Computed values

With DFT-r2SCAN, we obtain for strontium manganese oxide (Sr5Mn5O13) (P4/m) (remark: not the ground state) a magnetic moment per atom of 0.8 Bohr magnetons per atom.
With DFT-r2SCAN, we obtain for iron indium tin oxide (FeIn2SnO6) (R3) (remark: doubtful: the run may have ended in a false, metastable or unconverged electronic or spin state) a DOS within ~0.2 eV of EF of 0.481 states/eV per atom and a near-EF spin polarization of -94.80 %.
With DFT (LDA), we obtain for C7H3AtN4 (P21) (at a pressure of 1.5 GPa) a mh* (harmonic average over directions) of 1.006 mₑ.
With PET-OMat-S+D3(BJ) (machine-learned potential), we obtain for LaBiH2I4 (C2/m) a cell volume per atom of 28 Å^3/atom.
With DFT-r2SCAN, we obtain for double perovskite Ca2CoTeO6 (antiferromagnetic order between adjacent (001) planes) a largest local magnetic moment (spin contribution) of 2.668 Bohr magnetons and a relative energy (reference: run with ferromagnetic initial moments) of -3.74 meV per Co atom. Experiment gives Ca2CoTeO6 (P21/c) an ordered moment of 2.37 μB (for Co, 2.2 K, neutron powder diffraction).
With SevenNet-l3i5 (machine-learned potential), we obtain for lanthanum copper fluoride (LaCuF6) (R-3) (remark: doubtful: it relaxed to a cell whose proportions differ from the given one's by over 8%) a cell volume per atom of 18 Å^3/atom.
Calculations on Sc5GeSeS4 (C2/m) ((010) plane strained biaxially by +3.6%) with MACE-MPA-0 (machine-learned potential) yield an energy relative to the unstrained structure of 23.66 meV atom⁻¹ and a mean in-plane stress (negative in compression) of 4.734 GPa.
Calculations on intermetallic CoPt2Al4 (C2/m) with DFT-PBEsol yield a mean distance between the cobalt site and the 6 closest atoms of 2.423 Å.
Calculations on SnSi3O8 (C2) (+3% biaxial strain in the (001) plane) with DFT-r2SCAN (remark: doubtful: the cell's symmetry or starting geometry may have kept it from a lower structure) yield a calculated electronic band gap of 4.3 eV.
With RS-DDH, we obtain for barium cadmium tungsten oxide (Ba2CdWO6) (Fm-3m) (in the Ba2ZnWO6 lattice) a calculated lowest direct bandgap of 5.089 eV.
With SevenNet-0 (machine-learned potential), we obtain for intermetallic CoNi2Ga3 (P4/mmm) an E_form of -0.4 eV/atom.
With PET-MAD-S 1.6 (machine-learned potential), we obtain for Al6Sb5As (Cm) a Voigt–Reuss–Hill shear modulus of 28.84 GPa, a VRH-averaged elastic modulus E of 73.25 GPa, a Hill-averaged Poisson ratio of 0.270, a hardness (Vickers, empirical estimate) of 4.355 GPa, a vL (polycrystal) of 4.708 km/s and a polycrystalline shear wave velocity of 2.643 km/s.